First-principles data

trigonal RbAgSiBr₆ (P312, No. 149)
functional: SevenNet-0+D3(BJ) (machine-learned potential)
C11: 25.01 GPa
C12: 19.72 GPa
C13: 11.97 GPa
C33: 12.69 GPa
C44: 6.02 GPa

tetragonal PbSrTi₂O₆ (P4/mmm, No. 123), at 4 GPa
functional: r2SCAN meta-GGA
remark: doubtful
electron effective mass m*: 0.66 mₑ

trigonal In₂Al₄As₃Sb₃ (P3m1, No. 156)
functional: vdW-DF2
bulk modulus: 41 GPa

cubic WNi₄Al (F4̄3m, No. 216)
functional: HSE03
remark: doubtful
softest optical mode frequency at q = 0 (negative if unstable): -38.81 cm-1

spinel nickel germanate, -3% uniaxial strain along [110]
functional: GGA-PBEsol
cell volume per atom: 9.7 Å³/atom

cubic barium disilicide, +2.4% biaxial strain in the (001) plane, other dimensions held
functional: evGW@r2SCAN
remark: doubtful
theoretical band gap E_g: 0.30 eV
experimental value: unstrained BaSi2 (phase not stated): band gap = 1.3 eV (indirect, approximate)

trigonal iron(III) sulfide (Fe₂S₃) (P3̄1c, No. 163)
functional: GGA-PBEsol
density of states within about 0.4 eV of the Fermi energy: 0.935 states/eV per atom
spin polarization P close to the Fermi level: -30.15 %
largest atomic spin magnetic moment: 0.810 Bohr magnetons
relative energy vs. the C2/m polymorph: -139.8 meV atom⁻¹

TiNi2Al (Fm-3m)
functional: TM
density of states within about 0.2 eV of the Fermi energy: 0.851 states/eV per atom
Fermi-surface average of v_F: 2.891 10⁵ m/s

tetragonal InAlPSb (P4̄m2, No. 115)
functional: PET-MAD-S 1.6 (machine-learned potential)
softest optical mode frequency at q = 0 (negative if unstable): 44.61 cm-1

trigonal GaAl₃SbAs₃ (P3m1, No. 156)
functional: PBE0
cell volume per atom: 24.4 Å³/atom

monoclinic Zr₃TiS₂Se₆ (C2/m, No. 12)
functional: rev-vdW-DF2
enthalpy of formation: -1.39 eV/atom

tetragonal CdHfN₂ (I4₁/amd, No. 141)
functional: HSE06 hybrid DFT
theoretical lowest direct bandgap: 2.773 eV
directionally averaged hole effective mass (harmonic mean): 0.550 mₑ

rhombohedral HgZn₆Te₇ (R3m, No. 160)
functional: HSE06 hybrid DFT
theoretical lowest direct bandgap: 1.384 eV

γ-lithium phosphate, +2% biaxial strain in the (010) plane
functional: GGA-PBEsol
cell volume per atom: 10.1 Å³/atom
experimental value: unstrained Li3PO4 (Pnma): volume = 9.83 Å³/atom (diffraction)

Ag2AlGaSe4 (I-4), -1.6% biaxial strain in the (001) plane
functional: PET-MAD-S 1.6 (machine-learned potential)
cell volume per atom: 24.5 Å³/atom

monoclinic Na₂AuGaF₆ (C2/m, No. 12), -0.5% biaxial strain in the (100) plane
functional: HSE06 hybrid DFT
longest Na bond length in the first coordination shell: 2.448 Å
lattice strain Δd/d_0 of the (100) planes: 0.255 %

trigonal ScInAl₂N₄ (P3m1, No. 156)
functional: GW (G0W0 from PBEsol)
theoretical lowest direct bandgap: 2.791 eV

orthorhombic calcium magnesium oxide (CaMgO₂) (Pmmn, No. 59)
functional: HSEsol
electron effective mass m*: 0.37 mₑ

trigonal Y₂O (P3̄m1, No. 164)
functional: SevenNet-l3i5 (machine-learned potential)
C44: 40.21 GPa
Poisson's ratio (Voigt–Reuss–Hill average): 0.268
v_L (polycrystal): 5.227 km/s
polycrystalline transverse sound velocity: 2.944 km/s
Debye temperature (elastic): 356.6 K

monoclinic K₄RuO₄ (C2/m, No. 12)
functional: r2SCAN meta-GGA
largest atomic spin magnetic moment: 1.315 Bohr magnetons

TiTe3 (P4/mmm), on the lattice of SnTe3
functional: HSE12s
remark: doubtful
net magnetic moment μ: 0.27 Bohr magnetons per atom

tetragonal RbGaHf₂O₆ (P4/mmm, No. 123)
functional: MACE-MPA-0 (machine-learned potential)
C44: 51.86 GPa
Poisson's ratio (Voigt–Reuss–Hill average): 0.270
v_L (polycrystal): 5.933 km/s
polycrystalline transverse sound velocity: 3.331 km/s
Debye temperature (elastic): 449.1 K

SbAs3Se2Te4 (Pm)
functional: rSCAN
remark: doubtful: it includes the strain energy of another functional's geometry
enthalpy of formation: -0.06 eV/atom

tetragonal Co₂CuAl (P4/mmm, No. 123)
functional: DFT-LDA
density of states within about 0.2 eV of the Fermi energy: 1.179 states/eV per atom
Fermi-surface average of v_F: 1.973 10⁵ m/s
spin polarization P close to the Fermi level: -74.39 %
largest atomic spin magnetic moment: 1.032 Bohr magnetons

hexagonal Zr₄PbC₂Se (P6̄m2, No. 187)
functional: r2SCAN meta-GGA
unit cell dimension a: 3.445 Å
length of lattice vector c: 13.71 Å
mass density: 7.956 g/cm³
average nearest-neighbor distance: 2.491 Å

NpAs2 (P4/nmm)
functional: HSE06 hybrid DFT
net magnetic moment μ: 1.04 Bohr magnetons per atom

tetragonal Ti₂Ni (I4/mcm, No. 140)
functional: DFT-LDA
cell volume per atom: 13.9 Å³/atom
experimental value: Ti2Ni (Fd-3m): volume = 15.11 Å³/atom (diffraction)

Au3Ni4 (C2/m)
functional: r2SCAN meta-GGA
⟨d⟩ from the Au site to its 12 NNs: 2.702 Å

SrMg2PbGe (I4mm)
functional: r2SCAN meta-GGA
mass density: 5.244 g/cm³
average nearest-neighbor distance: 2.940 Å
unit cell dimension a: 4.623 Å
length of lattice vector c: 36.98 Å
⟨d⟩ from the Pb site to its 5 NNs: 2.954 Å

hexagonal TiPdGe (P6̄2m, No. 189)
functional: r2SCAN meta-GGA
density of states within about 0.2 eV of the Fermi energy: 0.471 states/eV per atom

orthorhombic Ba₂PtPdPb₄ (Amm2, No. 38)
functional: GGA-PBEsol
cell volume per atom: 27.8 Å³/atom

Ti6Sb2O (C2/m)
functional: HSE06 hybrid DFT
enthalpy of formation: -0.89 eV/atom